Computed values

Calculations on a neutral S monovacancy (site 2 of 3) in ordered HfS<sub>0.75</sub>SeTe<sub>0.25</sub> (Pm) (24-atom simulation cell) with r2SCANh (remark: doubtful: the moment doesn't fit the electron count, so bands are partly filled on this k-mesh) yield a calculated largest energy gap near the Fermi level of 0.210 eV, a calculated HOMO-LUMO gap of 0.000 eV, a total magnetization of the cell of 1 Bohr magnetons and a highest spin magnetic moment among all atomic sites of 0.179 Bohr magnetons.
With LDA, we obtain for altaite (lead telluride) a calculated largest energy gap near the Fermi level of 0.768 eV and a calculated HOMO-LUMO gap of 0.768 eV. Experimentally, it has a band gap of 0.31 eV (direct).
Calculations on a neutral Sc monovacancy in AlSc<sub>2</sub>YN<sub>4</sub> (C2/m) (32-atom simulation cell) with rev-vdW-DF2 (remark: doubtful: the moment doesn't fit the electron count, so bands are partly filled on this k-mesh) yield a calculated largest energy gap near the Fermi level of 0.812 eV and a calculated HOMO-LUMO gap of 0.000 eV.
With GW (G₀W₀@r2SCAN), we obtain for neutral Rb on the K site in BiK<sub>2</sub>Rb (Fm-3m) (32-atom simulation cell) a calculated largest energy gap near the Fermi level of 0.924 eV and a calculated HOMO-LUMO gap of 0.924 eV.
Calculations on an As dopant on an O site in rh-indium oxide (sublattice concentration 1/24) with LDA yield a calculated largest energy gap near the Fermi level of 0.529 eV and a calculated HOMO-LUMO gap of 0.000 eV. When undoped In2O3 (corundum (α), R-3c) is measured, the optical gap is 3.7 eV.
With r²SCAN, we obtain for neutral Se on the Te site (site 2 of 3) in Pb<sub>7</sub>SeTe<sub>6</sub> (P-1) (28-atom simulation cell) a calculated largest energy gap near the Fermi level of 0.954 eV and a calculated HOMO-LUMO gap of 0.954 eV.
Calculations on a neutral O monovacancy (site 3 of 4) in ordered Sr<sub>0.5</sub>Ca<sub>0.5</sub>UO<sub>4</sub> (P2/m) (24-atom simulation cell) with B3PW91 (remark: doubtful) yield a calculated largest energy gap near the Fermi level of 1.510 eV and a calculated HOMO-LUMO gap of 1.510 eV.
Calculations on chalcopyrite copper aluminum ditelluride with PBEsol yield a calculated largest energy gap near the Fermi level of 1.124 eV and a calculated HOMO-LUMO gap of 1.124 eV. As measured, it has a band gap of 2.06 eV.
Calculations on a Pb dopant on a Sn site in SnBePAs (I2<sub>1</sub>2<sub>1</sub>2<sub>1</sub>) (sublattice concentration 1/10) with HSE06 yield a calculated largest energy gap near the Fermi level of 1.242 eV and a calculated HOMO-LUMO gap of 1.242 eV.
With r²SCAN, we obtain for Ra substituting for K in KTaO3 (Pm-3m) (1 in 8) a calculated largest energy gap near the Fermi level of 2.730 eV and a calculated HOMO-LUMO gap of 0.000 eV. Measurements on undoped KTaO3 (Pm-3m) find a band gap of 3.6 eV (powder, diffuse reflectance absorption spectroscopy).
Calculations on Ir substituting for Ni in BaNiO2 (Cmcm) (1 in 8) with LC-ωPBE yield a calculated largest energy gap near the Fermi level of 6.945 eV, a calculated HOMO-LUMO gap of 6.945 eV, a total magnetization of the cell of 1 Bohr magnetons and a highest spin magnetic moment among all atomic sites of 0.574 Bohr magnetons.
With BLYP+D3(BJ), we obtain for CaAg2C2O6 (R-3) a calculated largest energy gap near the Fermi level of 1.593 eV and a calculated HOMO-LUMO gap of 1.593 eV.
With HLE17, we obtain for substitutional mercury on the zinc site (Hg_{Zn}) in ZnCs₃H₅ (I4/mcm, No. 140) (1-in-4 replacement) a calculated largest energy gap near the Fermi level of 4.263 eV and a calculated HOMO-LUMO gap of 4.263 eV.
With revPBE0, we obtain for neutral Hf on the Sn site (site 1 of 3) in Sn<sub>3</sub>HfS<sub>4</sub>Se<sub>4</sub> (P3m1) (36-atom simulation cell) a calculated largest energy gap near the Fermi level of 1.982 eV and a calculated HOMO-LUMO gap of 1.982 eV.
With PBEsol, we obtain for the neutral H interstitial in Tl<sub>2</sub>FrF<sub>7</sub> (Cmmm) (30-atom simulation cell) (remark: doubtful) a calculated largest energy gap near the Fermi level of 1.242 eV.
Calculations on a S dopant on an O site in BiCa<sub>2</sub>SbO<sub>6</sub> (R-3) (2.38% S substitution) with HSE06 yield a calculated largest energy gap near the Fermi level of 3.606 eV and a calculated HOMO-LUMO gap of 3.606 eV.
Calculations on Mg2InVO6 (R3) with HSE06 yield a calculated largest energy gap near the Fermi level of 3.271 eV and a calculated HOMO-LUMO gap of 3.271 eV.
Calculations on a neutral Se self-interstitial in Zn<sub>5</sub>CdSeTe<sub>5</sub> (Cm) (36-atom simulation cell) with HSE06 yield a calculated largest energy gap near the Fermi level of 2.193 eV and a calculated HOMO-LUMO gap of 2.193 eV.
With B3LYP, we obtain for monoclinic indium germanate a calculated largest energy gap near the Fermi level of 3.891 eV and a calculated HOMO-LUMO gap of 3.891 eV. When it is measured, the band gap is 4.43 eV.
With HSE06, we obtain for Ge6 S1 Se1 Te4 (No. 156) a calculated largest energy gap near the Fermi level of 0.618 eV and a calculated HOMO-LUMO gap of 0.618 eV.
With DD-RSH-CAM, we obtain for 4H-SiC (P63mc) a calculated largest energy gap near the Fermi level of 3.494 eV and a calculated HOMO-LUMO gap of 3.494 eV. As measured, it has a band gap of 3.26 eV (4H polytype).
With HSE06, we obtain for neutral Y on the W site in WYN<sub>3</sub> (R3c) (40-atom simulation cell) a calculated largest energy gap near the Fermi level of 1.244 eV, a calculated HOMO-LUMO gap of 0.755 eV, a total magnetization of the cell of 3 Bohr magnetons and a highest spin magnetic moment among all atomic sites of 0.475 Bohr magnetons.
Calculations on neutral Sb on the As site (site 2 of 3) in Al<sub>7</sub>As<sub>3</sub>Sb<sub>4</sub> (R3m) (42-atom simulation cell) with HSE03 yield a calculated largest energy gap near the Fermi level of 0.967 eV and a calculated HOMO-LUMO gap of 0.967 eV.
With r²SCAN, we obtain for Si substituting for Zn in ilmenite-type ZnGeO3 (R-3) (1 in 8) a calculated largest energy gap near the Fermi level of 2.433 eV and a calculated HOMO-LUMO gap of 0.852 eV.
Calculations on a neutral N self-interstitial in carbon nitride imide (HC<sub>2</sub>N<sub>3</sub>) (48-atom simulation cell) with mBEEF (remark: doubtful) yield a calculated largest energy gap near the Fermi level of 2.306 eV.
With r2SCAN+rVV10, we obtain for PtZrHfS<sub>6</sub> (P3m1) a calculated largest energy gap near the Fermi level of 0.850 eV and a calculated HOMO-LUMO gap of 0.850 eV.
Calculations on a vanadium dopant on a Ge site in thortveitite-type scandium pyrogermanate (C2/m) (25% V substitution) with HISS yield a calculated largest energy gap near the Fermi level of 4.238 eV, a calculated HOMO-LUMO gap of 4.238 eV, a total magnetization of the cell of 1 Bohr magnetons and a highest spin magnetic moment among all atomic sites of 0.807 Bohr magnetons.
Calculations on an O dopant on a Se site in Sb<sub>2</sub>S<sub>2</sub>Se (R3m) (sublattice concentration 1/7) with r2SCANh yield a calculated largest energy gap near the Fermi level of 1.017 eV and a calculated HOMO-LUMO gap of 1.017 eV. In the lab, Sb2S2Se (alloy, Pnma) shows a band gap of 1.42 eV (film, optical transmission).
Calculations on a Nb dopant on a Cu site in wurtz-stannite Cu<sub>2</sub>MgSiS<sub>4</sub> (sublattice concentration 1/8) with HSE06 yield a calculated largest energy gap near the Fermi level of 1.197 eV, a calculated HOMO-LUMO gap of 1.197 eV, a total magnetization of the cell of 4 Bohr magnetons and a highest spin magnetic moment among all atomic sites of 2.009 Bohr magnetons. Experimentally, undoped Cu2MgSiS4 (orthorhombic, Pmn21) has a band gap of 3.2 eV.
Calculations on an Ir dopant on a Bi site in BiAlBa<sub>2</sub>O<sub>6</sub> (Fm-3m) (sublattice concentration 1/4) with BEEF-vdW (remark: doubtful: the moment doesn't fit the electron count, so bands are partly filled on this k-mesh) yield a calculated largest energy gap near the Fermi level of 1.109 eV and a calculated HOMO-LUMO gap of 0.000 eV.
With GW (G₀W₀@r2SCAN), we obtain for Pt<sub>2</sub>SnHfS<sub>8</sub> (Cm) a calculated largest energy gap near the Fermi level of 1.854 eV and a calculated HOMO-LUMO gap of 1.854 eV.
Calculations on neutral Se on the In site (site 1 of 3) in a sheet of ordered In<sub>0.875</sub>Ga<sub>0.125</sub>Se (32-atom simulation cell) with r²SCAN yield a calculated largest energy gap near the Fermi level of 0.914 eV and a calculated HOMO-LUMO gap of 0.692 eV.